DFT results

Compound & Symmetry & lab value & Theory & PBEsol volume at 300 K including vibrational effects [Å³/atom] \\
\hline
AgZn5 & Cmmm & - & PBEsol, at 300 K with vibrations & 14.77 \\
Th$_5$Bi$_3$Sb & P6$_3$/mcm & - & PBEsol, at 300 K with vibrations & 29.68 \\
Zr$_5$Bi$_3$As & P6$_3$/mcm & - & PBEsol, at 300 K with vibrations & 22.04 \\
AuCd-type MoPt & - & - & PBEsol, at 300 K with vibrations & 14.97 \\
NaPd$_2$In & I4/mmm & - & PBEsol, at 300 K with vibrations & 17.02 \\
SmNbO$_4$ & C2/c & - & PBEsol, at 300 K with vibrations & 12.85 \\
Ca3Au3PbAs2 & P-62m & - & PBEsol, at 300 K with vibrations & 22.23 \\
HoB$_2$C$_2$ & P4/mbm & volume 10.09 Å³/atom (diffraction) & PBEsol, at 300 K with vibrations & 9.91 \\
Ag$_3$Tl$_7$ & P6$_3$mc & - & PBEsol, at 300 K with vibrations & 25.58 \\
NaMg$_4$Tl$_4$Pb & P4/m & - & PBEsol, at 300 K with vibrations & 25.14 \\
La$_3$Th$_5$P$_8$ & C2/m & - & PBEsol, at 300 K with vibrations & 25.35 \\
ScZr & Pmmn & - & PBEsol, at 300 K with vibrations & 23.04 \\
YBe$_4$Al$_4$P$_8$ & P-3m1 & - & PBEsol, at 300 K with vibrations & 17.82 \\
L12 NaPb$_3$ & - & volume 29.13 Å³/atom (diffraction) & PBEsol, at 300 K with vibrations & 29.20 \\
AgZn2 & Fd-3m & - & PBEsol, at 300 K with vibrations & 14.99 \\
Hf$_3$SiN & Cmcm & - & PBEsol, at 300 K with vibrations & 15.65 \\
Nd2ThN3 & I4/mmm & - & PBEsol, at 300 K with vibrations & 16.85 \\
Zr$_2$BN & Cmcm & - & PBEsol, at 300 K with vibrations & 12.70 \\
antifluorite Rh$_2$P & - & volume 13.85 Å³/atom (diffraction) & PBEsol, at 300 K with vibrations & 13.85 \\
NiSi$_2$AsP$_2$ & Imm2 & - & PBEsol, at 300 K with vibrations & 17.94 \\
Li$_4$MnZr$_2$Br$_{12}$ & Cmmm & - & PBEsol, at 300 K with vibrations & 26.03 \\
Ni$_3$ZnN & Pm-3m & - & PBEsol, at 300 K with vibrations & 10.34 \\
HoCuAgIn & P4/nmm & - & PBEsol, at 300 K with vibrations & 18.91 \\
YIn$_2$ & Imma & - & PBEsol, at 300 K with vibrations & 25.14 \\